{"formula": "TiSi (titanium monosilicide)", "sg": "#65", "case": "(010)-oriented surface, film 8.2 angstroms in thickness", "xc": "PBEsol", "surface energy per unit area [J m-2]": 1.4}
{"formula": "In2Al3As4Sb", "sg": "R3m", "case": "(11-20) surface, 4.2 Å film", "xc": "PBEsol", "nearest-neighbor distance averaged over all atoms [angstrom]": 2.473, "vertical distance between the film's topmost and bottommost nuclei [angstrom]": 2.975, "minimum nearest-neighbour distance [angstrom]": 2.404}
{"formula": "(110)-oriented body-centered cubic molybdenum surface", "case": "film 17.9 angstroms in thickness", "xc": "PW91", "remark": "doubtful: it includes the strain energy of another functional's geometry", "surface energy per unit area [J m-2]": 2.9, "observed": "Mo (bcc, Im-3m): mean surface energy 2.2 J/m²"}
{"formula": "HfTaSe2Te2", "sg": "#6", "xc": "PBE+D3(BJ)", "lattice constant a [angstrom]": 6.329, "lattice parameter b [angstrom]": 3.646, "lattice parameter c [angstrom]": 6.356, "ρ [g/cc]": 8.747, "nearest-neighbor distance averaged over all atoms [angstrom]": 2.680, "∠(a, c) of the conventional cell [°]": 90.03}
{"formula": "cubic zirconium(III) nitride", "xc": "optB88-vdW", "remark": "doubtful: it includes the strain energy of another functional's geometry", "E_f [eV per atom]": -2.2, "observed": "formation enthalpy -87 kcal/mol (298 K)"}
{"formula": "(010)-oriented C54 titanium digermanide surface", "case": "film 6.4 angstroms in thickness", "xc": "PBEsol", "nearest-neighbor distance averaged over all atoms [angstrom]": 2.591, "vertical distance between the film's topmost and bottommost nuclei [angstrom]": 5.412, "minimum nearest-neighbour distance [angstrom]": 2.534}
{"formula": "BaCd2P2", "sg": "#164", "case": "V_Cd⁰ defect, calculated in a cell of 30 atoms", "xc": "r²SCAN", "theoretical widest DOS gap near the Fermi level E_F [eV]": 0.999, "theoretical E_LUMO − E_HOMO [eV]": 0.000, "observed": "undoped BaCd2P2 (P-3m1): band gap 1.46 eV (powder, photoluminescence)"}
{"formula": "fcc elemental ruthenium", "xc": "PBEsol", "ħω_p (directional average) [eV]": 10.68, "(ρλ)_avg over directions [10⁻¹⁶ Ω m²]": 3.483, "Poisson's ratio from the Hill-averaged bulk and shear moduli": 0.258, "longitudinal sound velocity v_l (polycrystalline) [km s⁻¹]": 6.953, "aggregate shear-wave velocity V_S [km s⁻¹]": 3.973, "θ_D^el [K]": 553.9, "observed": "Ru (P63/mmc): product of resistivity and mean free path 5.06 10⁻¹⁶ Ω m² (film, by Fuchs' model, Fuchs-Sondheimer fit of resistivity against thickness), longitudinal speed of sound 6530 m/s; Ru (hcp, P63/mmc): Poisson's ratio 0.25 (298 K, annealed), transverse speed of sound 3740 m/s; Ru (hexagonal, P63/mmc): Debye temperature 600 K (approximate)"}
{"formula": "CuPt-ordered In2AsSb", "xc": "PBEsol", "lattice constant a [angstrom]": 4.462, "lattice parameter c [angstrom]": 21.87, "ρ [g/cc]": 5.633, "nearest-neighbor distance averaged over all atoms [angstrom]": 2.686, "minimum nearest-neighbour distance [angstrom]": 2.636}
{"formula": "(001)-oriented CePtSi2 surface", "sg": "#63", "case": "film 4.2 angstroms in thickness", "xc": "PBE", "spin polarization P close to the Fermi level [%]": 45.16, "largest local spin magnetic moment μ_spin [μ_B]": 0.719}
{"formula": "Ga2Al3As3Sb2", "sg": "P1", "case": "neutral Al-on-Ga antisite (next to 3 As and 1 Sb), 30-atom cell, from the pure elements", "xc": "PBE", "energy of formation [eV]": -0.2}
{"formula": "LaPO4 (lanthanum(III) phosphate)", "sg": "#141", "case": "Cl_O defect, 1 of 24 replaced", "xc": "r2SCAN+D3(BJ)-ATM", "net spin magnetic moment per cell [μ_B]": 1, "largest local spin magnetic moment μ_spin [μ_B]": 0.123}